DFT results

AlB2N3 (Imm2), -1% biaxial strain in the (010) plane; r²SCAN; lattice constant a 2.697 Å; lattice constant b 8.211 Å; lattice constant c 3.875 Å; density 3.507 g/cm³; mean distance to the nearest neighbour 1.613 Å; shortest distance from N to its first shell of neighbours 1.574 Å
Sc6As3TeSe2 (C2/m); HSE03; volume 21 Å³/atom
GaAl6As5P2 (R3m); GFN1-xTB (tight binding); volume 22 Å³/atom
SrO4 (P2/m); rVV10; energy of formation -1.1 eV/atom
MgNi2Ga (P4/mmm); PBEsol; elastic constant C13 128.3 GPa; elastic constant C33 145.2 GPa; elastic constant C44 95.68 GPa; Poisson's ratio (Hill average) 0.342; longitudinal speed of sound in a polycrystal 5.330 km/s; transverse speed of sound in a polycrystal 2.614 km/s
Mo3Cu (Cmmm); PBEsol (remark: without LO-TO splitting); top optical phonon 267 cm-1
hexagonal LiO (P63/mmc), -0.8% biaxial strain in the (0001) plane; r²SCAN; lattice constant a 3.080 Å; lattice constant c 7.590 Å; density 2.443 g/cm³; mean distance to the nearest neighbour 1.780 Å; shortest distance from O to its first shell of neighbours 1.537 Å; longest distance from O to its first shell of neighbours 1.537 Å; vs experimental value: unstrained LiO (P63/mmc): density 2.297 g/cm³; unstrained LiO (P63/mmc): a = 3.164, c = 7.724 Å (diffraction)
CeCuGe (P63/mmc); PET-OMat-S (machine-learned potential); volume 21 Å³/atom; vs experimental value: volume 21.28 Å³/atom (diffraction)